According to r2SCAN meta-GGA, La₄GaSb in C2/c, #15 has a volume of 31.6 A^3/atom.
At the r2SCAN meta-GGA level, Pb₁₂S₁₀TeSe in C2/m, #12 shows a volume of 27.6 A^3/atom.
At the DFT (PBEsol) level, TaNb₅W in Cm, #8 shows a volume of 17.2 A^3/atom.
At the PET-OMat-S (machine-learned potential) level, Zr₂PtSi₂Ge in Pmn2₁, #31 shows a volume of 16.9 A^3/atom.
At the r2SCAN meta-GGA level, Mg₄YAg in Pmma, #51 shows a volume of 23.2 A^3/atom.
According to PET-OMat-S (machine-learned potential), TaNb2WMo4 in P2/m has a volume of 16.7 A^3/atom.
According to MACE-MPA-0 (machine-learned potential), Ti4Mn4VFe3Al4 in P-43m has a volume of 13.0 A^3/atom.
At the optPBE-vdW level, Mg₂GaBiN₄ in Pmc2₁, #26 shows a volume of 14.0 A^3/atom.
At the PET-OMat-S (machine-learned potential) level, CaNi₂In₂ in P1̄, #2 shows a volume of 20.5 A^3/atom.
Measurements on Na2H6PtO6 (P-3) find a volume of 9.33 Å³/atom (diffraction). According to vdW-DF-cx, Na2H6PtO6 in P-3 has a volume of 8.8 A^3/atom.
According to r2SCAN meta-GGA, In₂BiSb₃ in P6̄m2, #187 has a volume of 28.8 A^3/atom.
At the r2SCAN+rVV10 level, Zr₃Al₂O in P4₁32, #213 shows a volume of 16.6 A^3/atom.
According to PET-OMAD-S (machine-learned potential), LaIrSn₃ in I4mm, #107 has a volume of 24.6 A^3/atom.
At the SevenNet-l3i5+D3(BJ) (machine-learned potential) level, LaSeO₃F in P2₁/m, #11 shows a volume of 19.2 A^3/atom.
At the SCAN0 level, Ba₂FeNbO₆ in Fm3̄m, #225 (remark: not the ground state) shows a volume of 13.0 A^3/atom.
At the PET-OMAD-S (machine-learned potential) level, Cu10Hg4AlGa in Cmmm shows a volume of 13.9 A^3/atom.
At the DFT (PBEsol) level, Pd₂PtB₂ in C2, #5 shows a volume of 11.9 A^3/atom.
In the lab, AgInSe2 (I-42d) shows a volume of 27.27 Å³/atom (diffraction). At the PET-OMat-S (machine-learned potential) level, AgInSe₂ in P3m1, #156 shows a volume of 29.3 A^3/atom.
According to r2SCAN meta-GGA, TaCrB₂ in Pm, #6 has a volume of 9.8 A^3/atom.
At the r2SCAN meta-GGA level, NaGaSi in P6₃/mmc, #194 shows a volume of 22.6 A^3/atom.
As measured, GaF3 (R-3c) has a volume of 11.77 Å³/atom (293 K, diffraction). According to DFT-LDA, GaF₃ in R3̄m, #166 has a volume of 13.1 A^3/atom.
According to MACE-MPA-0 (machine-learned potential), CGe₃ in Pmmn, #59 (remark: doubtful: it relaxed to a cell whose proportions differ from the given one's by over 8%) has a volume of 16.9 A^3/atom.
According to DFT (PBEsol), LaYbSeS₂ in Cmc2₁, #36 has a volume of 23.8 A^3/atom.
According to DFT (PBEsol), AgSbHF₅ in I4mm, #107 has a volume of 17.9 A^3/atom.
At the MACE-MPA-0 (machine-learned potential) level, ScBi2AlO6 in P21/c shows a volume of 12.3 A^3/atom.
At the SevenNet-0+D3(BJ) (machine-learned potential) level, In₆TeSeF₁₄ in Cm, #8 shows a volume of 22.1 A^3/atom.
According to HSE06 hybrid DFT, RbCrSe₂ in R3m, #160 has a volume of 24.9 A^3/atom.
Measurements on V (Im-3m) find a volume of 13.85 Å³/atom (300 K, diffraction). At the MEAM (force field) level, V in Pm3̄n, #223 shows a volume of 13.7 A^3/atom.
Measurements on ZnTe (F-43m) find a volume of 28.22 Å³/atom (diffraction). At the DFT (PBEsol) level, ZnTe in P6₄22, #181 shows a volume of 25.1 A^3/atom.
In the lab, ZnAs2 (P21/c) shows a volume of 23.29 Å³/atom (diffraction). According to r2SCAN meta-GGA, ZnAs₂ in Pna2₁, #33 has a volume of 23.3 A^3/atom.
According to r2SCAN+D3(BJ), SnTaVS6 in Cm has a volume of 20.6 A^3/atom.
According to MACE-MPA-0 (machine-learned potential), La₃YSi₄ in Amm2, #38 has a volume of 24.7 A^3/atom.